Computed values

AlSF in Amm2 by SevenNet-l3i5+D3(BJ) (machine-learned potential) -> mean atomic volume 17.5 A^3/atom
tetragonal PtNi$_2$Ge (platinum nickel germanide) in I$\bar{4}$m2 by GGA-PBEsol -> mean atomic volume 12.4 A^3/atom
orthorhombic intermetallic TaPt$_3$ in Pmmn by PET-OMat-S (machine-learned potential) -> mean atomic volume 15.9 A^3/atom; vs observed: volume = 15.39 Å³/atom (diffraction)
PdSe2 in Pa-3 by PBEsol+D3(BJ)-ATM -> mean atomic volume 18.8 A^3/atom; vs observed: PdSe2 (Pbca): volume = 21.20 Å³/atom (diffraction)
monoclinic ordered In$_{0.5}$Ga$_{0.5}$BAs$_2$ in Cm, at 10 GPa by r2SCAN-L -> mean atomic volume 17.4 A^3/atom
Pb5STe2Se2 in Imm2, +0.5% uniaxial strain along [010] by PET-OMAD-S (machine-learned potential) -> mean atomic volume 30.0 A^3/atom
Chevrel-phase Mo$_3$S$_4$, -1.5% uniaxial strain along [1-100] by GGA-PBEsol -> mean atomic volume 18.6 A^3/atom; vs observed: unstrained Mo3S4 (R-3): volume = 18.99 Å³/atom (diffraction)
trigonal ordered Cd$_{0.125}$Zn$_{0.875}$O in P3m1, -2% biaxial strain in the (11-20) plane by HSE -> mean atomic volume 12.3 A^3/atom
face-centered cubic W by r²SCAN -> mean atomic volume 16.3 A^3/atom; vs observed: W (Im-3m): volume = 15.85 Å³/atom (diffraction)
NbS$_3$-I by HSE06+D3 -> mean atomic volume 19.0 A^3/atom
monoclinic ordered RbSr$_{0.5}$Ca$_{0.5}$As$_{0.5}$P$_{0.5}$ in Pm by r²SCAN -> mean atomic volume 36.3 A^3/atom
rhombohedral CsTcI$_6$ (cesium technetium iodide) in R$\bar{3}$m by r²SCAN -> mean atomic volume 44.8 A^3/atom
rhombohedral ZnIn$_2$GeO$_6$ in R3, -1.6% uniaxial strain along [0001] by GGA-PBEsol -> mean atomic volume 11.1 A^3/atom
wurtzite-stannite MgCu$_2$SiS$_4$ by r²SCAN -> mean atomic volume 18.6 A^3/atom; vs observed: volume = 18.83 Å³/atom (293 K, diffraction)
trigonal intermetallic Pt$_2$Ni$_3$Pb$_4$ in P3m1 by r²SCAN -> mean atomic volume 19.0 A^3/atom
orthorhombic SnBrI in Pnma, +1% biaxial strain in the (001) plane by r2SCAN+rVV10 -> mean atomic volume 34.6 A^3/atom